First-principles data

Cs2LuGaO4 [Cc, monoclinic], (130) surface plane
functional: r²SCAN
surface formation energy: 0.6 J m-2

Ca2ZnAs2 [Pm], (10-1) surface
functional: r²SCAN
remark: may be polar
surface formation energy: 0.9 J m-2

IrTe2 [P-3m1], wavelength: 633, thickness: 10
functional: r²SCAN+D4
CIELAB yellow-blue coordinate b*: -6
CIELAB chroma: 6
flat-surface solar absorptance: 46 %
luminous transmittance in daylight (10 nm film): 31 %
photon-energy span of the hyperbolic band: 0.00 eV
variation of reflectance R with polarisation at 633 nm: 6 points

Au2NbIrTe4 [P2/m, monoclinic], without spin polarization
functional: r²SCAN+rVV10
formation energy from the elements: 0.0 eV per atom

MnFeCoGe [P4_2/mmc, tetragonal]
functional: revTPSS
average volume per atom: 11 Å3/atom

ZnSc8Hf3Ti4N16 [R3m, rhombohedral]
functional: r²SCAN
magnetic moment: 0.0 μB per atom

Sn3IrF3 [R-3c], reaction: uptake_O2
functional: the RPA on a reaction (on r²SCAN's orbitals)
exothermicity of O2 uptake (RPA): 5.28 eV per molecule

Li3MgSi4 [P4_1, tetragonal]
functional: r²SCAN
magnetic moment: 0.0 μB per atom

Th2Ge2NbN7 [P-42_1m, tetragonal]
functional: Meep, on r²SCAN with the gap of HSE06
zone efficiency of a planar lens at 532 nm: 67 %

Ba2NiTeO6 [C2/m, monoclinic]
functional: HSE
frequency of the highest optical mode at Γ calculated with the HSE06 hybrid functional, neglecting LO–TO splitting: 753 1/cm
IR intensity of the strongest mode (HSE06): 706 km/mol per formula unit
total IR intensity per unit volume (HSE06): 46.18 km/mol per Å³
HSE06 IR intensity ratio I_max/ΣI: 11 %
expt.: Ba2NiTeO6 (R-3m): highest zone-centre phonon 752 cm⁻¹ (polycrystal, 300 K, Raman)

HfSn2S4 [C2/m], (40-1) surface
functional: r²SCAN+rVV10
surface formation energy: 0.2 J m-2

Cs8Tl3Pb2Bi3O12 [R3, rhombohedral], temperature: 300
functional: Boltzmann equation in PET-MAD, on a structure that the potential relaxed and DFT didn't
Tr(κ_L)/3 at room temperature (BTE, ML interatomic potential): 0.61 W/m-K
κ_L along the highest-κ_L direction (BTE, MLIP, 300 K): 0.62 W/m-K
lowest principal lattice thermal conductivity (LTC) at room temperature from a phonon BTE calculation with a machine learning potential (MLP): 0.58 W/m-K
max-to-min anisotropy ratio of the phonon thermal conductivity at room temperature from BTE calculations with a machine-learned force field: 1.07
MLIP-BTE average κ_lat at room temperature with no isotope scattering: 0.61 W/m-K
mode-averaged relative phonon linewidth ⟨Γ/ω⟩ (MLFF + BTE, 300 K): 6.85 %

ZnHfO3 [R-3c, rhombohedral]
functional: Meep, on r²SCAN with the gap of HSE06
extinction ratio of the wire grid at 193 nm: 6.3 dB
pass-axis transmittance of the wire grid at 193 nm: 56 %

scandium monosulphide (ScS) [P6_3/mmc, hexagonal], (10-10) surface plane
functional: r²SCAN
work function: 3.6 eV

Nb3W [Cmme, orthorhombic], (010) surface plane
functional: r²SCAN
surface formation energy: 2.6 J m-2

indium oxide bromide (InOBr) [Pmmn, orthorhombic]
functional: the Wannier-Mott model (on r²SCAN's masses and permittivity)
excitonic binding energy E_B from the Mott–Wannier model: 0.220 eV
Wannier-Mott exciton radius: 8.4 angstrom

WSiO5 [Cc, monoclinic]
functional: r²SCAN+U
formation energy from the elements: -2.6 eV per atom

PdGe2O6 [P4_2/mnm, tetragonal]
functional: r²SCAN
volumetric mass density: 6.58 g/cm3
ΔE vs. competing phases: 6 meV atom⁻¹
cohesive energy per atom: 4.57 eV per atom

TiNb5Sn2 [P-4m2, tetragonal]
functional: r²SCAN
average volume per atom: 19 Å3/atom

InSbTe [Pnma, orthorhombic], (001) surface plane
functional: r²SCAN+rVV10
ionisation energy: 5.4 eV

V5O6 [P-1]
functional: r²SCAN+U
bulk modulus B_0: 171 GPa

manganese tungsten oxide (MnWO4) [P2/c, monoclinic]
functional: HSE
average volume per atom: 12 Å3/atom
expt.: volume 11.58 Å³/atom (diffraction)

vanadium dioxide fluoride (VO2F) [Cc, monoclinic]
functional: r²SCAN
d_h: 27.7 pC/N
maximum shear-mode piezoelectric charge coefficient: 76.7 pC/N
max. thickness-shear k²: 39.6 %

perovskite holmium orthochromite, (301) surface plane
functional: r²SCAN+U
remark: may be polar
surface formation energy: 2.0 J m-2